Simulation summary

When Pb2ZrTiO6 (PZT 50/50) in P4/mmm is calculated with PBE0, the computed Eg^dir is 4.017 eV.
We ran WC on cubic zirconia in Fm-3m and found that its computed Eg^dir is 3.689 eV. Experimentally, ZrO2 (monoclinic, P21/c) has a smallest direct gap of 5.3 eV (electron energy loss spectroscopy).
When CaMgZn4As4 in P2/m (sheared by +2.25% between the [100] and [010] axes) is calculated with DFT-PBE (remark: doubtful: the gap is so narrow that the bands may be crossed or inverted), the computed Eg^dir is 0.215 eV.
When Pb4SSe2Te in Cm ((100) biaxial strain, ε = -0.75%) is calculated with DFT-PBEsol, the computed Eg^dir is 0.299 eV.
We ran HSE06@PBE on PbZnS2 in R3m and found that its computed Eg^dir is 2.238 eV.
We ran HSE06@PBE on SrSi6N8 in Imm2 (-4.5% uniaxial strain along [001]) and found that its computed Eg^dir is 5.068 eV.
We ran HSEsol on a sheet of WSeTe and found that its computed Eg^dir is 2.020 eV.
We ran PBE0@PBE on In2O3 (indium oxide) in Pbcn ((001) biaxial strain, ε = +1%) and found that its computed Eg^dir is 3.059 eV. In the lab, unstrained In2O3 (cubic, Ia-3) shows a band gap of 2.8 eV.
When rock-salt lead telluride ((110) plane strained biaxially by -1.5%, remaining dimensions unchanged) is calculated with GW (G0W0 from PBE), the computed Eg^dir is 1.090 eV. Experimentally, unstrained PbTe (rocksalt, Fm-3m) has a smallest direct gap of 0.32 eV (300 K).
We ran DFT-PBE on ordered Ge0.5Si2.5N4 in Pm and found that its computed Eg^dir is 4.254 eV.
We ran PBE0+D3(BJ) on Ba2ZrTiO6 in Fm-3m (uniaxial strain ∥ [110]: +1%) and found that its computed Eg^dir is 4.613 eV.
We ran GW (G0W0 from LDA) on KMgAs in P4/nmm (+3% biaxial strain in the (100) plane) and found that its computed Eg^dir is 1.325 eV.
When a sheet of GeBiSbTe4 is calculated with DFT (LDA), the computed Eg^dir is 0.966 eV.
We ran DFT-PBE on SnO2 (tin dioxide) in P42/nmc and found that its computed Eg^dir is 0.832 eV. Experimentally, SnO2 (P42/mnm) has a band gap of 3.5 eV (approximate).
We ran PW91 on Pb2HfTiO6 in P4mm and found that its computed Eg^dir is 2.179 eV.
When W2MoO9 in Cmmm is calculated with HSE06@PBE, the computed Eg^dir is 2.604 eV.